DFT results

Crystal & Space group & Case & lab value & Theory & Remark & Result \\
\hline
Mg$_{4}$As$_{2}$N & I4/mmm & - & - & HSE03 & - & theoretical band gap E$_{g}$ 0.00 eV \\
PbFI & - & sheet, -1% uniaxial strain in its plane, at right angles to a shortest lattice vector & - & GGA-PBEsol & without LO-TO splitting & ω$_{max}$(Γ) 331 cm^-1 \\
Au$_{2}$NiSn & R3m & +5.4% [1$\bar{1}$00]/[0001] shear strain & - & PBEsol+DMFT & - & largest local d moment surviving at long times in the paramagnet 0.166 μ_B; largest instantaneous d-shell magnetic moment 0.974 μ_B; quasiparticle mass enhancement 1.460 \\
NbAs$_{2}$ & C2/m & -2% equibiaxial strain in (100) & - & r²SCAN & - & maximum first-shell As–neighbour separation r$_{max}$ 3.086 Å; strain component in the direction normal to (100) 1.078 % \\
TaW$_{5}$Mo & Fmm2 & -4.5% equibiaxial strain in (001) & - & optB88-vdW & - & density of states within about 0.2 eV of the Fermi energy 0.455 states/eV per atom \\
Nb2Sn3Te10 & P-3m1 & - & - & r2SCAN+rVV10 & - & volume per atom 30.5 Å^3/atom \\
Nb2NiPt & P2/m & +0.75% biaxial strain in the (001) plane & - & r²SCAN & - & volume per atom 15.4 Å^3/atom \\
AgCrP$_{2}$S$_{6}$ & P2/c & uniaxial [001] strain of +1.2% & unstrained AgCrP2S6 (P2/c): optical gap 1.32 eV (300 K, absorption onset from transmission and reflection) & HSE12s & not the ground state & theoretical band gap E$_{g}$ 2.29 eV \\
Ir2Rh3Ag & P3m1 & +1.5% uniaxial strain along [0001] & - & PET-MAD-S 1.6 (machine-learned potential) & - & strain energy E$_{s}$ 3.178 meV per atom; uniaxial stress σ (positive in tension) 4.690 GPa \\
Ba$_{2}$FeNbO$_{6}$ & P4/mmm & input structure in space group P4/mmm & - & GGA-PBEsol & - & volume per atom 13.0 Å^3/atom \\
OsP4 & C2221 & - & - & HSE06 & - & ΔE$_{f}$ -0.48 eV atom⁻¹ \\
TiMoNiRu$_{5}$ & Pmm2 & - & - & GGA-PBEsol & - & ΔE$_{f}$ -0.10 eV atom⁻¹ \\
Y$_{3}$RuTl$_{3}$Ge$_{2}$ & P$\bar{6}$2m & - & - & PET-MAD-S 1.6 (machine-learned potential) & - & bulk modulus 76 GPa \\
CN$_{6}$O & Pnma & +2.25% equibiaxial strain in (001) & - & HSE06+D3(BJ) & - & theoretical direct gap E$_{g}$,dir 4.916 eV \\
K$_{4}$Sn$_{4}$As$_{2}$SbP & Cm & - & - & r²SCAN & - & reciprocal of the direction-averaged inverse hole effective mass 0.418 mₑ \\
Na6CrS4 & P63mc & spins alternating (0001) planes & - & SCAN+rVV10 & - & maximum site-projected spin moment 3.544 μ_B \\